[DFT-LDA] Nb5Ge (space group Cmmm): net magnetization = 0.00 Bohr magnetons per atom
[r²SCAN+rVV10] Rh2CuSb (space group Fm-3m): net magnetization = 0.05 Bohr magnetons per atom
[G₀W₀@r²SCAN (with r²SCAN's spin-orbit coupling added)] monoclinic Ba2BiTaO6: calculated lowest direct energy gap at the G0W0 level including spin–orbit interaction = 3.33 eV, calculated offset of the smallest direct gap above the band gap in G0W0 with SOC = 0.06 eV
[r²SCAN+rVV10] BaY2O4 (space group Pnma), (100) surface: surface formation energy = 1.17 J m-2
[G₀W₀@r²SCAN (with r²SCAN's spin-orbit coupling added)] Mg3ZnS4 (space group P3m1): calculated lowest direct energy gap at the G0W0 level including spin–orbit interaction = 4.51 eV, calculated offset of the smallest direct gap above the band gap in G0W0 with SOC = 0.00 eV
[r2SCAN meta-GGA] AgAl5S8 (space group F-43m): bulk modulus = 92 GPa
[r²SCAN+rVV10] LiAgTiF6 (space group P-31c): heat of formation = -3.06 eV/atom
[r²SCAN+rVV10] Ba3In4Bi4 (space group C2/m): volume per atom = 38.3 Å3/atom
[r2SCAN meta-GGA] Sc5TlGa2 (space group I4/mcm): bulk modulus = 74 GPa
[r2SCAN meta-GGA] TaNbN (space group P4/nmm): volume per atom = 13.2 Å3/atom
[derived from a search for surface states (r²SCAN)] wolframite-type indium vanadate (remark: may differ on a face or cut of like energy): surface-to-bulk band gap ratio (semilocal DFT) = 89 %
[r²SCAN+U] Li2FeScSi4O12 (space group C2): bulk modulus = 114 GPa
[r²SCAN+U] ZnCo3Fe8O16 (space group Cm), V_O[0]: total magnetic moment change ΔM upon vacancy formation = 0.00 μ_B
[DFT-LDA] La5Sb3 (space group P63/mcm), compare: mixture: V0 (LDA) = 30.78 Å3/atom, LDA formation energy = -1.019 eV/atom, largest magnetic moment on any atom from DFT-LDA = 0.00 μ_B; vs experimental value: formation enthalpy -853.7 kJ/mol, or -1.106 eV/atom (300 K, direct-reaction isoperibol calorimetry)
[HSE06 hybrid DFT] β-Y2Si2O7 (space group C2/m): heat of formation = -3.38 eV/atom
[r2SCAN meta-GGA] V6FeNi (space group Pm-3): net magnetization = 0.00 Bohr magnetons per atom
[r2SCAN meta-GGA] IrCuGa2 (space group Cmme): net magnetization = 0.00 Bohr magnetons per atom
[RPBE] HoRhSb (space group Pnma), (101) surface: ΔE_ads of undissociated N2 at the RPBE level = -0.28 eV
[r²SCAN+rVV10] ScTiGe4 (space group Amm2): heat of formation = -0.53 eV/atom
[r2SCAN meta-GGA] Sc3As2Se (space group Immm): Wulff shape elongation = 1, flatness of the Wulff construction = 1.02, weighted surface energy γ̄ (Wulff shape) = 0.68 J m-2, formation energy of a 5-nanometer particle = -1.596 eV/atom, sphericity (Wulff construction) = 0.81
[a calculation of effective masses (r²SCAN on HSE06's structure, without spin-orbit coupling)] Li2CaSiO4 (lithium calcium silicate) (space group I-42m): magnitude of the exchange splitting of the conduction band edge = 0.00 eV, splitting between the lowest and next conduction bands at the conduction band minimum = 0.75 eV, minimum energy spacing between the highest and second-highest valence bands near the band edge = 0.23 eV, lowest hole effective mass in any crystal direction = 2.91 m₀, effective hole mass mh* along the direction of largest mass = 3.31 m₀, depth of the highest opposite-spin valence state below the valence band maximum = 0.00 eV
[r²SCAN+rVV10] Zn3BeSe4 (space group P-43m), (310) surface: surface formation energy = 0.78 J m-2
[r²SCAN+rVV10] Ni2CrTe3 (space group P21/m): exfoliation energy normalised by in-plane area = 24.31 meV/Å²
[r2SCAN meta-GGA] Sr3V2O8 (strontium orthovanadate) (space group R-3m), (10-11) surface, another cut: surface formation energy = 1.15 J m-2
[DD-r²SCANH with spin-orbit coupling] delta-Y2S3 (space group P21/m): calculated bandgap energy = 2.84 eV; vs experimental value: band gap 2.58 eV (monoclinic)
[HSE06+D3] HgZn4Te5 (space group R3m): calculated minimum vertical gap between the valence and conduction bands = 1.46 eV, calculated energy gap including spin-orbit interaction = 1.15 eV, D_calc = 6.36 g/cm3, signed distance to the hull of all other phases (positive above) = 12 meV atom⁻¹
[r²SCAN+rVV10] CuNbO3F (space group P-1): D_calc = 5.44 g/cm3, signed distance to the hull of all other phases (positive above) = 40 meV atom⁻¹, cohesive energy per atom = 5.69 eV/atom
[r²SCAN+rVV10] La5Ge3N (space group I4/mcm), (101) surface (remark: perhaps lowered by a distortion): surface formation energy = 1.06 J m-2
[r2SCAN meta-GGA] LiMg2InTe4 (space group I-42m), (102) surface: surface formation energy = 0.37 J m-2
[r2SCAN meta-GGA] FeCo4Al (space group P3m1): shear modulus = 106 GPa, Young's modulus = 268 GPa
[a hydrogen-like model (on r²SCAN+rVV10's band mass)] Ag3Hg2In3Te8 (space group P-4), Br_i (remark: a hydrogen-like estimate): donor CTL below the CB minimum = 0.01 eV, depth ΔE of the deepest defect level from the closer of Ec and Ev = 0.01 eV
[an estimate of Ce³⁺'s light (r²SCAN+U ΔSCF and a learned potential's force constants)] Ca2PN3 (space group Cmce): estimated Stokes shift of the Ce³⁺ emission = 0.31 eV, estimated FWHM of each of the two Ce³⁺ emission bands at 300 K = 231 meV